First-principles data

crystal & space group & case & functional & remark & result & measured \\
\hline
monoclinic Cu$_2$SiS$_3$ & - & - & PBEsol+D3(BJ) & - & calculated energy band gap 1.11 eV & band gap 2.56 eV (powder) \\
orthorhombic HfZrC$_2$ & Pmmn & - & DFT-r2SCAN & - & unit-cell parameter a 3.306 angstrom; unit-cell parameter b 4.676 angstrom; lattice parameter c 6.613 angstrom; mass per unit volume 9.542 g/cm³; average nearest-neighbor distance 2.327 angstrom & - \\
Pb3SnO6 & R-3 & at 1.5 GPa & PBEsol0 & - & volume 13.7 Å3/atom & - \\
tetragonal AgAuAl$_2$S$_4$ & I-4 & - & PET-MAD-S 1.6+D3(BJ) (machine-learned potential) & doubtful: the cell and its end members may not have kept one structure & mixing energy relative to AgAlS$_2$ and AuAlS$_2$ in the I-42d structure -0.655 meV atom⁻¹ & - \\
orthorhombic Ru$_2$CoAl$_3$ & Cmmm & - & DFT (LDA) & - & formation enthalpy -0.65 eV atom⁻¹ & - \\
orthorhombic GeTiO$_4$ & Cmmm & - & DFT-r2SCAN & - & mass per unit volume 5.144 g/cm³; average nearest-neighbor distance 1.909 angstrom; unit-cell parameter a 6.388 angstrom; unit-cell parameter b 6.425 angstrom; lattice parameter c 2.902 angstrom; avg. NN distance at the Ti site (6 neighbors) 1.953 angstrom & - \\
AuNO2F6 & P2/m & at 1.5 GPa & PBEsol+D3(BJ) & - & volume 11.9 Å3/atom & - \\
monoclinic K$_3$MgZnBiO$_6$ & C2 & - & r2SCAN+rVV10 & - & m$_e$* 0.45 m₀ & - \\
cubic CuAl & Pm-3m & +2.4% biaxial strain in the (001) plane, other dimensions held & DFT-HSE06 & - & density of states N(E) averaged over approximately E$_F$ ± 0.2 eV 0.308 states/eV per atom; ⟨v$_F$⟩ 9.175 10⁵ m/s; average in-plane normal stress (+ tensile, − compressive) 4.514 GPa & - \\
LaZn3 & Pmmn & - & DFT-PBEsol & - & lowest ω$_{opt}$(Γ) (< 0 if imaginary) 82.83 cm-1; electron-phonon coupling strength λ 0.550; mean free path l$_e$ of conduction electrons at 300 K 3.655 nm & - \\
orthorhombic KLi$_2$Bi & Pmmn & - & MACE-MPA-0+D3(BJ) (machine-learned potential) & - & formation enthalpy -0.49 eV atom⁻¹ & - \\
GaAl3SbAs3 & P3m1 & - & DFT-r2SCAN & - & m$_e$* 0.10 m₀ & - \\
W4MoN5 & P-6m2 & - & vdW-DF-C09 & - & volume 10.2 Å3/atom & - \\
trigonal GeSn$_6$C & P3m1 & +2.4% biaxial strain in the (0001) plane, other dimensions held & HSE03 & - & density of states N(E) averaged over approximately E$_F$ ± 0.2 eV 0.224 states/eV per atom; E$_{strained}$ − E$_{unstrained}$ 11.33 meV atom⁻¹; average in-plane normal stress (+ tensile, − compressive) 2.478 GPa & - \\
tetragonal Fe$_2$CoNiPd$_4$P$_4$ & I-42m & +6.75% shear strain between [100] and [001] & LAK & - & density of states N(E) averaged over approximately E$_F$ ± 0.4 eV 0.351 states/eV per atom & - \\
orthorhombic Ga$_2$AlN$_2$As & Imm2 & - & DFT-PBEsol & - & density of states N(E) averaged over approximately E$_F$ ± 0.2 eV 0.068 states/eV per atom; shear modulus (VRH average) 69.71 GPa; Young's modulus (Voigt–Reuss–Hill average) 177.2 GPa; Poisson's ratio (Voigt–Reuss–Hill average) 0.271; theoretical Vickers hardness (H$_v$, empirical model) 10.53 GPa; longitudinal wave velocity of the polycrystalline aggregate 6.508 km s⁻¹ & - \\